Simulation summary

orthorhombic ordered W0.5Mo0.5O3 (Pmm2, #25), uniaxial [001] strain of -0.75% by PBEsol -> longest W–X distance (X = first-shell neighbor) 1.900 Å, mean transverse normal strain 0.117 %
Pt (Fm-3m) by WC -> atomic volume 15.2 A^3/atom [experimental value: volume 15.09 Å³/atom (diffraction)]
orthorhombic NbS5Ta (Imma, #74) by PBE (remark: doubtful: the average over energy may be far from the value at the Fermi level itself, and can even change the other way) -> near-Fermi-level density of states (DOS, window half-width ≈ 0.4 eV) 0.419 states/eV per atom
Ru2CoNiPt4 (R-3m) by SevenNet-0 (machine-learned potential) (remark: without LO-TO splitting) -> highest phonon wavenumber at q = 0 (without LO–TO splitting) 181 cm^-1
15R-silicon carbide, under biaxial strain of -0.75% in the (0001) plane by PBEsol -> cell length a 3.059 Å, c 37.85 Å, mass per unit volume 3.257 g/cm³, average nearest-neighbor distance 1.876 Å, shortest Si–X distance (X in the first shell) 1.875 Å, longest Si–X distance (X = first-shell neighbor) 1.893 Å [experimental value: unstrained SiC (15-layer polytype, R3m): a = 3.08, c = 37.7 Å; unstrained SiC (15R, R3m): density 3.21 g/cm³]
tetragonal Ge4InLa4Sn (P4/m, #83) by SevenNet-0 (machine-learned potential) -> elastic stiffness c44 24.38 GPa
cubic lanthanum aluminate, uniaxial [110] strain of -1.5% by PBE -> mass per unit volume 6.473 g/cm³, average nearest-neighbor distance 2.049 Å, shortest La–X distance (X in the first shell) 2.654 Å, longest La–X distance (X = first-shell neighbor) 2.698 Å, mean transverse normal strain 0.336 % [experimental value: unstrained LaAlO3 (rhombohedral perovskite, R-3c): density 6.51 g/cm³]
tetragonal Bi2SnSr (I4/mmm, #139) by PBE -> formation energy from the elements -0.37 eV per atom
tetragonal ordered SnSe0.5Te0.5 (P4/mmm, #123), under biaxial strain of +0.75% in the (100) plane by r2SCAN -> energy difference ΔE with respect to the unstrained lattice 0.958 meV per atom, mean in-plane stress σ∥ (positive = tensile) 0.702 GPa
monoclinic Cu2GaO4Sc (C2/m, #12), keeping the ScCu2InO4 lattice by PBEsol -> calculated energy gap 1.01 eV
cubic AlBiO6Sr2 (Fm-3m, #225), under 9 GPa pressure by PBEsol (remark: doubtful) -> orientationally averaged effective hole mass (harmonic average) 0.893 m_e
tetragonal GaInMn6N2 (P4/mmm, #123), under biaxial strain of -3% in the (001) plane by PBEsol -> net magnetic moment μ 0.73 μ_B/atom
2H-tungsten diselenide, under biaxial strain of -1.2% in the (0001) plane by GFN1-xTB (tight binding) -> frequency of the lowest Γ-point optical mode (negative values denote imaginary frequencies) 24.17 cm^-1
In4SbBi3 (Pmma), Pmma order with 50% unlike pairs by PET-OMAD-S (machine-learned potential) -> formation energy from the elements -0.01 eV per atom
La3PbN (Pm-3m), at 1 GPa by r2SCAN -> atomic volume 26.6 A^3/atom
orthorhombic CuHfNaSe3 (Pnma, #62), uniaxial [001] strain of +2.4% by PET-OMat-S (machine-learned potential) -> energy difference ΔE with respect to the unstrained lattice 3.032 meV per atom, σ (uniaxial, tension positive) 1.795 GPa
orthorhombic GaInPSb (Pmm2, #25), under biaxial strain of +2% in the (001) plane by LDA -> frequency of the lowest Γ-point optical mode (negative values denote imaginary frequencies) 53.78 cm^-1
orthorhombic C6Mo5W (Amm2, #38) by TPSS -> calculated energy gap 0.00 eV
tetragonal ordered Cd0.8Hg0.2Se (I-4, #82) by HSE06@PBE -> calculated direct band gap 1.055 eV
niobium diselenide, two-dimensional crystal, uniaxially strained by +2% along a shortest lattice vector, transverse dimensions unchanged by WC -> near-Fermi-level density of states (DOS, window half-width ≈ 0.2 eV) 0.928 states/eV per atom, energy difference ΔE with respect to the unstrained lattice 3.803 meV per atom, uniaxial stress (tension positive) 1.761 N/m
trigonal AlGa5P5Sb (P3m1, #156) by PBEsol -> atomic volume 21.4 A^3/atom
monoclinic Al6AsP2Sb3 (Cm, #8), uniaxial [001] strain of +1.6% by optB88-vdW (remark: doubtful: it includes the strain energy of another functional's geometry) -> energy difference ΔE with respect to the unstrained lattice 1.987 meV per atom
face-centered cubic palladium by MEAM (force field) -> K0 196 GPa [experimental value: bulk modulus 182 GPa (293 K)]
Mg3Be3Zn2S8 (C2/m), at 8 GPa by WC -> CBM effective mass 0.37 m_e